PET-OMat-S (machine-learned potential) predicts that ordered In$_{0.2}$Al$_{0.8}$P$_{0.4}$Sb$_{0.6}$ (R3m, #160) has a cell volume per atom of 27.3 Å³ per atom.
r²SCAN predicts that ordered Cd$_{0.25}$Zn$_{0.75}$Se (Pm, #6) has a cell volume per atom of 24.2 Å³ per atom.
PET-OMAD-S (machine-learned potential) gives LiCuGa$_2$Se$_4$ (I$\bar{4}$2m, #121) (uniaxially strained by +1% along [100]) a cell volume per atom of 22.0 Å³ per atom.
PET-MAD-S 1.6 (machine-learned potential) gives Ta$_5$Au (Cmmm, #65) a cell volume per atom of 17.8 Å³ per atom.
vdW-DF3-opt1 predicts that LiC2S2 (C2/m) has a cell volume per atom of 17.5 Å³ per atom.
GGA-PBEsol predicts that B$_5$N$_2$As$_3$ (R3m, #160) has a cell volume per atom of 10.5 Å³ per atom.
BEEF-vdW gives Ag$_2$CuIn (Pmmm, #47) a cell volume per atom of 18.2 Å³ per atom.
LDA predicts that CNaO3 (No. 167) has a cell volume per atom of 11.7 Å³ per atom.
r2SCAN+D3(BJ) gives InTe (R$\bar{3}$m, #166) a cell volume per atom of 36.1 Å³ per atom. Experiment gives InTe (Fm-3m) a volume of 29.22 Å³/atom (diffraction).
PET-OMat-S (machine-learned potential) gives Zr$_2$TiNiSi$_4$ (Pm, #6) a cell volume per atom of 15.6 Å³ per atom.
MACE-MPA-0 (machine-learned potential) gives GeSe$_2$ (Fdd2, #43) a cell volume per atom of 31.4 Å³ per atom.
SevenNet-l3i5+D3(BJ) (machine-learned potential) predicts that dehydroxylated pyrophyllite (Al2Si4O11) (P-1) has a cell volume per atom of 13.1 Å³ per atom. Experimentally, it has a volume of 13.06 Å³/atom (diffraction).